Calculated properties

Sr2Zn2Sb2O in P63/mmc was studied in DFT (PBEsol) (remark: doubtful: two programs disagree under PBEsol), where its mean electronic relative permittivity equals 11.74 and its long-wavelength refractive index (mean over directions) equals 3.427.
Within AM05, paratellurite (tellurium(IV) oxide) is found to have a mean electronic relative permittivity of 5.426, a long-wavelength refractive index (mean over directions) of 2.329 and a birefringence (extraordinary less ordinary index) of 0.162. As measured, it has an electronic permittivity of 5.38 (alpha, tetragonal paratellurite, single crystal, along c, 300 K, FT-IR reflectance), a refractive index of 2.27 (at 633 nm) and a size of the birefringence of 0.16 (paratellurite, single crystal, at 589 nm).
Within r2SCAN+D3(BJ)-ATM, orthorhombic CsBrF2 in Pnnm, no. 58 is found to have a mean electronic relative permittivity of 2.308 and a long-wavelength refractive index (mean over directions) of 1.519.
Within DFT (PBEsol), Na2Al2S3Te in C2 is found to have a mean electronic relative permittivity of 4.660 and a long-wavelength refractive index (mean over directions) of 2.159.
cubic IrPTe in P213, no. 198 was studied in DFT (PBEsol), where its mean electronic relative permittivity equals 18.17, its long-wavelength refractive index (mean over directions) equals 4.263 and its birefringence (extraordinary less ordinary index) equals 0.000.
monoclinic SnLa2Se4 in C2/m, no. 12 was studied in DFT (PBEsol) (remark: doubtful), where its mean electronic relative permittivity equals 9.501 and its long-wavelength refractive index (mean over directions) equals 3.082.
tetragonal potassium hexafluorotantalate(V) in P42/mcm, no. 132 was studied in r2SCAN meta-GGA, where its mean electronic relative permittivity equals 1.999, its long-wavelength refractive index (mean over directions) equals 1.414 and its birefringence (extraordinary less ordinary index) equals 0.006.
Ga4CO4 in I-4 was studied in r2SCAN+D3(BJ)-ATM, where its mean electronic relative permittivity equals 4.087, its long-wavelength refractive index (mean over directions) equals 2.022 and its birefringence (extraordinary less ordinary index) equals 0.043.
double perovskite strontium aluminum niobate (under biaxial strain of -1% in the (110) plane) was studied in r2SCAN meta-GGA, where its mean electronic relative permittivity equals 4.239 and its long-wavelength refractive index (mean over directions) equals 2.059.
Within r2SCAN+D3(BJ)-ATM, K2Li2SnTe4 in Fmm2 (+2.4% biaxial strain in the (001) plane) is found to have a mean electronic relative permittivity of 5.556 and a long-wavelength refractive index (mean over directions) of 2.357.
Within DFT (PBEsol), cubic silver tetracyanoborate in P-43m, no. 215 is found to have a mean electronic relative permittivity of 2.632, a long-wavelength refractive index (mean over directions) of 1.622 and a birefringence (extraordinary less ordinary index) of 0.000.
cubic InTlFr2Cl6 in Fm-3m, no. 225 was studied in HLE16, where its mean electronic relative permittivity equals 2.617, its long-wavelength refractive index (mean over directions) equals 1.618 and its birefringence (extraordinary less ordinary index) equals 0.000.
monoclinic Ag2CuC3N3Se2S in Cm, no. 8 was studied in BLYP+U+D3(BJ), where its mean electronic relative permittivity equals 3.875 and its long-wavelength refractive index (mean over directions) equals 1.969.
Within r2SCAN meta-GGA, Cs2AuAs in Cmcm (at 2 GPa) (remark: doubtful) is found to have a mean electronic relative permittivity of 6.805 and a long-wavelength refractive index (mean over directions) of 2.609.
Within r2SCAN meta-GGA, Cs2SiS3 in C2/m is found to have a mean electronic relative permittivity of 3.271 and a long-wavelength refractive index (mean over directions) of 1.808.
Within DFT (PBEsol), orthorhombic Cu2AgPS4 in Pmn21, no. 31 (remark: doubtful) is found to have a mean electronic relative permittivity of 9.369 and a long-wavelength refractive index (mean over directions) of 3.061.
Within PBEsol+D3(BJ), hexagonal CdHOBr in P63mc, no. 186 is found to have a mean electronic relative permittivity of 4.252, a long-wavelength refractive index (mean over directions) of 2.062 and a birefringence (extraordinary less ordinary index) of -0.114.
Within DFT (PBEsol), orthorhombic Cd2BeSeTe2 in Imm2, no. 44 (remark: doubtful) is found to have a mean electronic relative permittivity of 8.292 and a long-wavelength refractive index (mean over directions) of 2.880.
Within DFT (PBEsol), monoclinic ZrRb2Cl2Br4 in C2/m, no. 12 (+1% uniaxial deformation along [010]) is found to have a mean electronic relative permittivity of 3.474 and a long-wavelength refractive index (mean over directions) of 1.864.
Within DFT (PBEsol), gamma-lithium metaborate is found to have a mean electronic relative permittivity of 2.966, a long-wavelength refractive index (mean over directions) of 1.722 and a birefringence (extraordinary less ordinary index) of 0.022.
chalcopyrite CuGaTe2 in I-42d was studied in PBEsol+U (remark: doubtful), where its mean electronic relative permittivity equals 11.97 and its long-wavelength refractive index (mean over directions) equals 3.460. In experiments on it, the electronic permittivity is 8 (chalcopyrite, from refractive index squared) and the refractive index is 2.83 (at 2480 nm).
Within r2SCAN meta-GGA, orthorhombic ZnMg3CsPAs2 in Pmm2, no. 25 is found to have a mean electronic relative permittivity of 6.926 and a long-wavelength refractive index (mean over directions) of 2.632.
triclinic TaAg2PO6 in P-1, no. 2 was studied in DFT (PBEsol), where its mean electronic relative permittivity equals 4.270 and its long-wavelength refractive index (mean over directions) equals 2.066.
BaCu2HfSe4 in I222 was studied in r2SCAN meta-GGA, where its mean electronic relative permittivity equals 6.435 and its long-wavelength refractive index (mean over directions) equals 2.537.